We ran HSE on SnCd7 in Fm-3m and found that its computed energy band gap is 0.00 eV. We ran GW (G0W0@PBEsol) on BiTlF6 in R-3m and found that its computed lowest direct bandgap is 5.234 eV. When HgZnZr2Sc8 in I4/mmm (under uniaxial strain of +1% in the [110] direction) is calculated with HSE, the computed energy band gap is 0.00 eV. When In3GaPAs3 in Amm2 is calculated with GGA-PBEsol, the atomic volume is 26.1 Å3/atom. Measurements on Bi2Rh (P21/c) find a volume of 24.14 Å³/atom (diffraction). We ran r2SCAN+D3(BJ)-ATM on Bi2Rh in C2/m and found that its atomic volume is 24.2 Å3/atom. When Sn2Ag4S2TeSe3 in P1 is calculated with r²SCAN, the formation energy per atom is -0.27 eV per atom. We ran HSE on Cd4MgSe2Te3 in R3m (under 2 GPa pressure) and found that its computed lowest direct bandgap is 1.279 eV. When AuSr2LiO4 in P4/mmm is calculated with r²SCAN, the lowest q = 0 optical phonon frequency ν_opt (minus sign if imaginary) is 102.6 cm⁻¹, the direction-averaged optical dielectric constant is 4.054 and the directionally averaged long-wavelength refractive index is 2.014.